With evGW0@PBEsol, we obtain for Al6 As5 Sb1 (No. 115) a calculated smallest direct gap of 1.701 eV.
Calculations on Ir5 Pt3 (No. 123) (at a pressure of 2.5 GPa) with PET-MAD-S 1.6 (machine-learned potential) yield a volume of 14.5 Å³/atom.
Calculations on Zr2SnN (R-3m) with PET-MAD-S 1.6 (machine-learned potential) yield a formation energy of -1.22 eV/atom.
Calculations on As1 Ba4 Bi1 Mg2 Sb2 (No. 6) with r2SCAN meta-GGA yield a hole mass (harmonic mean over directions) of 0.834 m_e.
Calculations on Hf2CSi (P63/mmc) with revTPSS yield a density of states within about 0.2 eV of the Fermi level of 0.322 states/eV per atom.
Calculations on Al2 Bi1 La1 O6 (No. 44) (uniaxial strain ε = +1.5% along [100]) with RS-DDH+SOC yield a calculated band gap of 4.72 eV.
With PET-MAD-S 1.6 (machine-learned potential), we obtain for Mo1 N3 Ta2 (No. 155) (uniaxial strain ε = +2% along [0001]) (remark: without LO-TO splitting) a highest zone-center phonon of 517 cm-1.
Experimentally, ZrN (Fm-3m) has a volume of 11.99 Å³/atom (diffraction). Calculations on ZrN (R3m) with optB88-vdW yield a volume of 12.4 Å³/atom.
Calculations on Be1 Hg1 P4 Si2 (No. 82) with DFT-LDA (remark: doubtful: it includes the strain energy of another functional's geometry) yield a formation energy of -0.23 eV/atom.
Calculations on CsAuH3 (I4/mmm) with optPBE-vdW yield a formation energy of -0.23 eV/atom.
With r2SCAN meta-GGA, we obtain for Sn1 Ti5 (No. 65) a resistivity at 300 K of 83.2 μΩ cm.
With HISS, we obtain for Ga2 Pd1 Ru1 (No. 225) a calculated band gap of 0.00 eV.